Simulation summary

We ran MS2 on SrYGa2 (Amm2) and found that its calculated E_gap is 0.0 eV. We ran HSE06 on Sr2PbO4 (No. 64) (at the lattice parameters of Sr2SnO4) and found that its calculated E_gap is 2.9 eV. In the lab, unstrained Sr2PbO4 (orthorhombic Pbam) shows a band gap of 1.75 eV (powder, 300 K, UV-Vis diffuse reflectance). We ran PBEsol on Cu2ZnSiS4 (No. 7) (+1% [100] uniaxial strain) and found that its volume per atom is 18 Å3/atom. In the lab, unstrained Cu2ZnSiS4 (Pmn21) shows a volume of 18.26 Å³/atom (296 K, diffraction). We ran PBEsol on β-MoGe2 (I4/mmm) (-0.8% uniaxial strain along [001]) and found that its wavenumber of the lowest-lying optical phonon at the Brillouin zone centre (negative if imaginary) is 194.7 cm^-1. When NaAgSe (Cmme) is calculated with HSE06, the calculated E_gap is 2.8 eV. When SrHfP2 (No. 166) is calculated with PBEsol, the c13 is 56.37 GPa, the c33 is 149.9 GPa, the c44 is 71.03 GPa, the free-carrier plasma energy averaged over all directions is 2.565 eV, the Drude ħω_p (ab-plane component) is 2.697 eV and the c-axis Drude plasma frequency is 2.279 eV. We ran PBEsol on LaSi2 (No. 141) (at the lattice parameters of YSi2) and found that its calculated E_gap is 0.0 eV. Experiment gives unstrained LaSi2 (tetragonal, I41/amd) a band gap of 0 eV (a metal, no gap). When ordered Cd0.6Zn0.2Hg0.2Se0.8Te0.2 (No. 8) is calculated with PBEsol, the calculated E_gap is 0.2 eV. When KNa2Au3SbP (No. 160) ((0001)-plane biaxial strain: +0.8%) is calculated with HSE06, the volume per atom is 26 Å3/atom. When Y3CuSnS7 (P63) (+1% biaxial strain in the (0001) plane) is calculated with r²SCAN, the unit-cell edge length a is 9.834 angstrom, the unit cell dimension c is 6.183 angstrom, the mass density is 4.319 g/cm³, the mean NN distance is 2.419 angstrom, the smallest first-neighbour distance of copper is 2.219 angstrom and the maximum distance from Cu to its first-shell neighbors is 2.219 angstrom. Experimentally, unstrained Y3CuSnS7 (hexagonal, P63) has a = 9.67 Å and a density of 4.468 g/cm³ (X-ray density). We ran r²SCAN on Mg3Pb4S7 (R-3m) (remark: without LO-TO splitting) and found that its maximum zone-center phonon frequency (no LO-TO splitting) is 332 cm^-1. When NiO (No. 166) is calculated with PBEsol+SOC, the calculated E_gap is 0.7 eV. As measured, it has a band gap of 3.5 eV (4 K, optical reflectivity). When KNa4F5 (R-3m) is calculated with DD-r2SCANH+SOC, the calculated E_g (direct) is 12.59 eV. When TiZr4 (R-3m) is calculated with TASK, the average DOS within approximately ±0.2 eV of the Fermi level is 1.631 states/eV per atom. We ran HSE06 on Sc3ZnIn3Si2 (No. 189) and found that its volume per atom is 20 Å3/atom. We ran r²SCAN on SrBeSbH (No. 156) (+1.5% [0001] uniaxial strain) and found that its wavenumber of the lowest-lying optical phonon at the Brillouin zone centre (negative if imaginary) is 118.2 cm^-1.